DFT results

## Cr4Al3 (#139), ε_biax = +1.6% in the (001) plane, all other strains zero
TASK results
remark: doubtful
net magnetic moment μ: 0.08 μB/atom

## CoCu5 (#12)
MS2 results
net magnetic moment μ: 0.30 μB/atom

## RhCoRu2Ni2 (Cm), at 4 GPa
PBEsol results
net magnetic moment μ: 0.32 μB/atom

## beta-Co
WC results
net magnetic moment μ: 1.61 μB/atom
observed: saturation moment per atom = 1.8 μB (fcc)

## ErB2C (Pmma)
HSE06 results
net magnetic moment μ: 0.74 μB/atom

## Nb3VSe8 (#187)
LDA results
net magnetic moment μ: 0.05 μB/atom

## MoCoPt2 (#25), parallel spin configuration
AM05 results
net magnetic moment μ: 0.48 μB/atom

## Sr2FeTaO6 (#123)
TPSS results
net magnetic moment μ: 0.39 μB/atom

## MnCoB2 (#26), under 2 GPa pressure
LDA results
net magnetic moment μ: 0.30 μB/atom
observed: Co0.5Mn0.5B (alloy, Pnma) at ambient pressure: saturation moment per atom = 0.4245 μB (VSM)

## RbErS2 (#166)
AK13 results
net magnetic moment μ: 0.75 μB/atom

## Rh2Co3 (#139)
LDA results
net magnetic moment μ: 0.94 μB/atom

## MnFe2Ni (#123), biaxially strained by +1.6% in the (001) plane
HSE06 results
net magnetic moment μ: 2.45 μB/atom

## double perovskite Cs2NaTbCl6
PBEsol+U+D3(BJ) results
net magnetic moment μ: 0.60 μB/atom

## Ir2Co3Ag (#156)
PBEsol+SOC results
net magnetic moment μ: 0.96 μB/atom

## UCuGa (P63/mmc)
r²SCAN results
net magnetic moment μ: 1.00 μB/atom

## Y2CoNi (P4/mmm)
LDA results
net magnetic moment μ: 0.00 μB/atom

## Ba3V2O7 (#139), spins antiparallel between neighbouring (110) planes
PBEsol results
net magnetic moment μ: 0.00 μB/atom

## HfTi2Cr2N5 (R3m), +1.6% biaxial strain in the (0001) plane
r²SCAN results
net magnetic moment μ: 0.53 μB/atom

## RbCr5S8 (#12), biaxially strained by +1.5% in the (001) plane
r²SCAN results
net magnetic moment μ: 1.07 μB/atom

## KCdCrBr6 (P312), -0.5% biaxial strain in the (0001) plane
LDA results
net magnetic moment μ: 0.33 μB/atom

## RbCrS2O8 (P-3), +1.2% shear strain between [0001] and [1-100]
HSE06 results
net magnetic moment μ: 0.25 μB/atom
observed: unstrained RbCrS2O8 (P-3): saturation moment per atom = 0.25 μB (powder, 1.8 K, magnetisation against field)

## FeCo2Ga (#225)
PBEsol results
net magnetic moment μ: 1.25 μB/atom
observed: saturation moment per atom = 1.29 μB

## orthorhombic BiFeO3
HSE06 results
remark: not the ground state
net magnetic moment μ: 1.00 μB/atom
observed: BiFeO3 (perovskite): saturation moment per atom = 0.01 μB (in a saturating field, 5 K, weak ferromagnetism of canted antiferromagnet, epitaxial film, SQUID magnetometry)

## Rb2AgRuF6 (Fm-3m)
MS1 results
net magnetic moment μ: 0.10 μB/atom